crystal; space group; system; theory; remark; result; observed
orthorhombic IrSiTa; Pnma; (001) surface, slab thickness = 3.6 Å; HSE12s; -; electron work function 4.19 eV; -
tetragonal AgAuMg₂; P4/mmm; neutral interstitial N atom (Nᵢ), 32-atom supercell, referenced to the pure elements; MS-PBEl; doubtful: it includes the strain energy of another functional's geometry; formation energy E_f 1.25 eV; -
Y2Ni6B; -; (111) film, about 9 Å thick (on the ordered crystal's own axes); LDA; doubtful; electron work function 3.93 eV; -
rhombohedral PbSnO₃ (lead metastannate); R-3; Bi on the Sn site (Bi_Sn), site fraction 1/8; r2SCAN; -; "cell spin magnetic moment 1 Bohr magnetons; maximum local spin moment 0.158 Bohr magnetons"; -
rhombohedral TaS₂ (tantalum disulphide); R-3m; -; HSE06+D3(BJ); -; N(E) within ~0.4 eV of EF 0.364 states/eV per atom; -
orthorhombic Co₂N (dicobalt nitride); Pnnm; (100) surface, slab thickness = 8.4 Å; HSE06; -; calculated band gap Eg 0.00 eV; -
tetragonal N₇Ti₅Zr₂; I4/mmm; -; HISS; -; N(E) within ~0.4 eV of EF 0.301 states/eV per atom; -
monoclinic NiSi₂Y₂; C2/m; -; SevenNet-l3i5 (machine-learned potential); -; "G_VRH 46.54 GPa; aggregate Young's modulus Y (VRH) 120.5 GPa; νH 0.294; polycrystalline longitudinal sound velocity 5.584 km/s; transverse elastic wave velocity in the polycrystal 3.015 km/s; elastic-constant Debye temperature TD 375.6 K"; -
CuRhSiS4; Imma; -; evGW0@r2SCAN; -; "calculated max. energy gap near EF 1.617 eV; calculated gap between the highest occupied and lowest unoccupied levels 1.617 eV"; -
Pd5Te2; C2/m; -; PBEsol; -; cell volume per atom 16.9 Å³ per atom; -
tetragonal FMnRaSb; P4/nmm; -; SOGGA; not the ground state; net spin moment 0.95 μB/atom; -
hexagonal ZrSe₂ (zirconium(IV) selenide); P-6m2; isolated sheet, number of layers: 5; HSE03; -; calculated band gap Eg 0.40 eV; ZrSe2 (P-3m1): band gap 1.1 eV (film, doped, 1 layer, 300 K, ARPES)